Computed values

compound & space group & system & functional & remark & highest phonon wavenumber at q = 0 (without LO–TO splitting) [cm-1] & experimental value \\
\hline
marcasite iron disulfide & Pnnm, #58 & +2% isotropic strain within the (001) plane & PET-OMAD-S (machine-learned potential) & without LO-TO splitting & 439 & unstrained FeS2 (Pnnm): highest zone-centre phonon = 455 cm⁻¹ (Raman scattering) \\
Fe2O6RuSc & R3, #146 & - & PET-OMat-S (machine-learned potential) & without LO-TO splitting & 599 & - \\
NaBi & P4/mmm & - & PBE+D3 & without LO-TO splitting & 162 & - \\
beta-beryllium oxide & - & - & DFT (r2SCAN) & without LO-TO splitting & 997 & BeO (bromellite, P63mc): highest zone-centre phonon = 1097 cm⁻¹ (Raman) \\
InBP2 & P3m1 & - & DFT-LDA & without LO-TO splitting & 711 & - \\
SSe2TeZn4 & P3m1, #156 & - & DFT (PBE) & without LO-TO splitting & 294 & - \\
GaIn2PSb2 & Imm2, #44 & - & MACE-MPA-0 (machine-learned potential) & without LO-TO splitting & 293 & - \\
InNaS2 & R-3m, #166 & +3% isotropic strain within the (0001) plane & DFT (PBEsol) & without LO-TO splitting & 267 & InNaS2 (rhombohedral layered, R-3m): highest zone-centre phonon = 293 cm⁻¹ (film, 300 K, Raman) \\
ordered Mg0.75Zn0.25Se & Pm-3m, #221 & - & DFT (PBE) & without LO-TO splitting & 214 & - \\
anatase-type zirconia & I41/amd, #141 & ε_[001] = -1.5%, uniaxial & DFT (PBEsol) & without LO-TO splitting & 612 & unstrained ZrO2 (monoclinic, P21/c): highest zone-centre phonon = 757 cm⁻¹ (highest Raman-active mode, Raman spectroscopy) \\
ordered ZrS1.5Se0.5 & P3m1, #156 & - & r2SCAN+rVV10 & without LO-TO splitting & 341 & - \\
MoSSe & - & 2D sheet & SevenNet-0 (machine-learned potential) & without LO-TO splitting & 422 & - \\